According to r²SCAN, a Ga substitutional on Sn (Ga(Sn)) (next to 2 S and 4 Se) in Pb5SSe7Sn3 [Pm, No. 6] (1 of 6 replaced) has a lattice parameter along the a axis of 7.470 angstrom, a lattice constant b of 4.298 angstrom, a length of lattice vector c of 14.29 angstrom, a ⟨d⟩ from the doped site to its 6 NNs of 3.045 angstrom and a per-atom volume change ΔV/V0 of -1.403 %.
At the r²SCAN level, AgAuS2 [C2/m, No. 12] shows a lattice parameter along the a axis of 7.867 angstrom, a lattice constant b of 3.525 angstrom and a length of lattice vector c of 6.555 angstrom.
At the r²SCAN level, IrTaTi2 [P4/mmm, No. 123] shows a lattice parameter along the a axis of 3.099 angstrom, a length of lattice vector c of 6.694 angstrom, a volumetric mass density of 12.11 g cm⁻³, an average nearest-neighbor distance ⟨dNN⟩ of 2.727 angstrom and a shortest interatomic contact of 2.697 angstrom.
At the r²SCAN level, PtRhSi2Y [Cmme, No. 67] shows a lattice parameter along the a axis of 5.809 angstrom, a lattice constant b of 5.810 angstrom and a length of lattice vector c of 9.914 angstrom.
According to r2SCAN+D3(BJ), a Bi substitutional on Te (Bi(Te)) (site 1 of 3) in a sheet of Pt4S2Se3Te3 (1 of 6 replaced) has a lattice parameter along the a axis of 3.741 angstrom, a lattice constant b of 6.532 angstrom, a vertical height h between the lowest and highest atoms of 8.396 angstrom, a ⟨d⟩ from the doped site to its 3 NNs of 2.739 angstrom and a relative change in area per atom of -0.492 %.
According to r²SCAN, Fe substituting for Ir in Ca4IrO6 [R-3c] (1 in 4) has a lattice parameter along the a axis of 9.279 angstrom, a length of lattice vector c of 11.11 angstrom, a ⟨d⟩ from the doped site to its 6 NNs of 1.916 angstrom and a per-atom volume change ΔV/V0 of -1.209 %.
At the GGA-PBEsol level, a Si substitutional on In (Si(In)) in Ga5In2Sb7 [P1, No. 1] (1 of 4 replaced) shows a lattice parameter along the a axis of 6.213 angstrom, a lattice constant b of 7.634 angstrom, a length of lattice vector c of 9.825 angstrom, a ⟨d⟩ from the doped site to its 4 NNs of 2.634 angstrom and a per-atom volume change ΔV/V0 of -0.888 %.
According to r²SCAN, BiGeLiTe3 [P3m1, No. 156] has a lattice parameter along the a axis of 4.320 angstrom and a length of lattice vector c of 10.79 angstrom.
Experimentally, MgPdSb (F-43m) has a = 6.283 Å (filled zincblende type). At the r²SCAN level, half-Heusler MgPdSb [F-43m] shows a lattice parameter along the a axis of 6.295 angstrom, a volumetric mass density of 6.724 g cm⁻³, an average nearest-neighbor distance ⟨dNN⟩ of 2.726 angstrom and a shortest interatomic contact of 2.726 angstrom.
At the r²SCAN level, a Zn substitutional on Al (Zn(Al)) (site 1 of 3) in AlN2Sc [P2/m, No. 10] (1 of 8 replaced) shows a lattice parameter along the a axis of 5.274 angstrom, a lattice constant b of 3.050 angstrom, a length of lattice vector c of 10.11 angstrom, a ⟨d⟩ from the doped site to its 6 NNs of 2.227 angstrom and a per-atom volume change ΔV/V0 of 1.114 %.
At the r2SCAN+D3(BJ) level, a S substitutional on Se (S(Se)) (next to 1 Bi and 2 Sb) in Bi3Sb3Se2Te7 [Cm, No. 8] (1 of 6 replaced) shows a lattice parameter along the a axis of 22.21 angstrom, a lattice constant b of 4.272 angstrom, a length of lattice vector c of 10.67 angstrom, a ⟨d⟩ from the doped site to its 3 NNs of 2.712 angstrom and a per-atom volume change ΔV/V0 of -0.258 %.
At the r²SCAN level, an As substitutional on N (As(N)) (4-fold site) in Hf2N2O [P21/m, No. 11] (1 of 16 replaced) shows a lattice parameter along the a axis of 4.226 angstrom, a lattice constant b of 3.483 angstrom, a length of lattice vector c of 8.829 angstrom and a per-atom volume change ΔV/V0 of 3.010 %.
According to r²SCAN, a Mn substitutional on W (Mn(W)) (14-fold site) in TaW7 [Pm-3, No. 200] (7.14% Mn doping) has a lattice parameter along the a axis of 5.050 angstrom, a ⟨d⟩ from the doped site to its 14 NNs of 2.921 angstrom and a per-atom volume change ΔV/V0 of -1.796 %.
According to r²SCAN, Ga3La2PdZn4 [P-4m2, No. 115] has a lattice parameter along the a axis of 4.379 angstrom and a length of lattice vector c of 10.15 angstrom.
At the r²SCAN level, As4Zr7 [P-1, No. 2] shows a lattice parameter along the a axis of 3.704 angstrom, a lattice constant b of 8.340 angstrom and a length of lattice vector c of 15.11 angstrom.
According to r²SCAN, Au substituting for Hg in Rb6HgS4 [P63mc] (1 in 4) has a lattice parameter along the a axis of 10.40 angstrom, a length of lattice vector c of 7.957 angstrom, a ⟨d⟩ from the doped site to its 4 NNs of 2.574 angstrom and a per-atom volume change ΔV/V0 of -0.561 %.
According to r²SCAN, Ag4SrZn [P-6m2, No. 187] has a lattice parameter along the a axis of 5.764 angstrom, a length of lattice vector c of 4.398 angstrom, a volumetric mass density of 7.669 g cm⁻³, an average nearest-neighbor distance ⟨dNN⟩ of 2.844 angstrom and an average nearest-neighbor distance around Sr (CN = 18) of 3.526 angstrom.
As measured, Ba3OSn (Pm-3m) has a = 5.444 Å (single crystal, 295 K, single-crystal XRD). At the r²SCAN level, antiperovskite Ba3OSn [Pm-3m, No. 221] shows a lattice parameter along the a axis of 5.469 angstrom.
At the r²SCAN level, CdS2Te2Zn3 [Pm, No. 6] shows a lattice parameter along the a axis of 7.180 angstrom, a lattice constant b of 4.157 angstrom and a length of lattice vector c of 7.225 angstrom.
At the r²SCAN level, S substituting for F in matlockite-type BaFI [P4/nmm] (1 in 8) shows a lattice parameter along the a axis of 4.775 angstrom, a length of lattice vector c of 7.969 angstrom, a ⟨d⟩ from the doped site to its 4 NNs of 2.951 angstrom and a per-atom volume change ΔV/V0 of 3.610 %.
According to r²SCAN, Pb substituting for Sb in Zr5Sb3As [P63/mcm] (1 in 12) has a lattice parameter along the a axis of 8.643 angstrom, a length of lattice vector c of 5.947 angstrom, a ⟨d⟩ from the doped site to its 13 NNs of 3.240 angstrom and a per-atom volume change ΔV/V0 of 0.297 %.
According to r²SCAN, a Zn substitutional on Cu (Zn(Cu)) (site 1 of 2) in CoCu3Sc4 [P4/mmm, No. 123] (1 of 12 replaced) has a lattice parameter along the a axis of 3.215 angstrom, a length of lattice vector c of 12.95 angstrom, a ⟨d⟩ from the doped site to its 8 NNs of 2.822 angstrom and a per-atom volume change ΔV/V0 of 0.592 %.
According to r²SCAN, As substituting for Si in TaIrSi [F-43m] (1 in 16) has a lattice parameter along the a axis of 5.921 angstrom, a ⟨d⟩ from the doped site to its 4 NNs of 2.589 angstrom and a per-atom volume change ΔV/V0 of 0.178 %.
According to r²SCAN, Au substituting for Zn in kesterite Cu2ZnGeS4 [I-4] (1 in 4) has a lattice parameter along the a axis of 5.304 angstrom, a length of lattice vector c of 10.64 angstrom, a ⟨d⟩ from the doped site to its 4 NNs of 2.444 angstrom and a per-atom volume change ΔV/V0 of 0.942 %.
At the r²SCAN level, a Ti substitutional on Zr (Ti(Zr)) in CoIrZr2 [P4/mmm, No. 123] (1 of 16 replaced) (remark: not the ground state) shows a lattice parameter along the a axis of 4.570 angstrom, a length of lattice vector c of 3.285 angstrom, a ⟨d⟩ from the doped site to its 8 NNs of 2.757 angstrom and a per-atom volume change ΔV/V0 of -1.044 %.
According to r²SCAN, CuAl2AsSe2 [F222] has a lattice parameter along the a axis of 5.589 angstrom, a lattice constant b of 5.590 angstrom, a length of lattice vector c of 16.91 angstrom, a volumetric mass density of 4.405 g cm⁻³, an average nearest-neighbor distance ⟨dNN⟩ of 2.423 angstrom and an average nearest-neighbor distance around As (CN = 4) of 2.438 angstrom.
According to r²SCAN, Fe3PdTi4 [P4/mmm, No. 123] (remark: doubtful) has a lattice parameter along the a axis of 4.284 angstrom and a length of lattice vector c of 6.121 angstrom.
According to HSE, a Ge substitutional on Si (Ge(Si)) in HfO7Si2Sn [C2, No. 5] (25% Ge doping) (remark: doubtful: the cells may differ in a second way, such as a distortion that only some of them made, so their differences needn't come from the stated change) has a lattice parameter along the a axis of 7.103 angstrom, a lattice constant b of 8.714 angstrom, a length of lattice vector c of 4.711 angstrom and a per-atom volume change ΔV/V0 of 2.289 %.
Experimentally, Cl5CoTl3 (I4/mcm) has a = 8.431, c = 14.497 Å (diffraction). According to r²SCAN, Cl5CoTl3 [I4/mcm, No. 140] has a lattice parameter along the a axis of 8.382 angstrom and a length of lattice vector c of 14.49 angstrom.
At the r²SCAN level, a La substitutional on Ra (La(Ra)) in As3Ra [C2/m, No. 12] (1 of 8 replaced) shows a lattice parameter along the a axis of 10.36 angstrom, a lattice constant b of 7.898 angstrom, a length of lattice vector c of 6.153 angstrom, a ⟨d⟩ from the doped site to its 10 NNs of 3.380 angstrom and a per-atom volume change ΔV/V0 of -2.861 %.
At the r²SCAN level, a Pd substitutional on Ti (Pd(Ti)) in NiAs-type SeTi (1 of 18 replaced) shows a lattice parameter along the a axis of 3.493 angstrom, a length of lattice vector c of 6.616 angstrom, a ⟨d⟩ from the doped site to its 6 NNs of 2.640 angstrom and a per-atom volume change ΔV/V0 of 1.859 %.
According to r²SCAN, an In substitutional on Cd (In(Cd)) (site 3 of 6) in Cd3SSe2 [P3m1, No. 156] (1 of 18 replaced) has a lattice parameter along the a axis of 4.296 angstrom, a length of lattice vector c of 21.04 angstrom, a ⟨d⟩ from the doped site to its 4 NNs of 2.635 angstrom and a per-atom volume change ΔV/V0 of 1.107 %.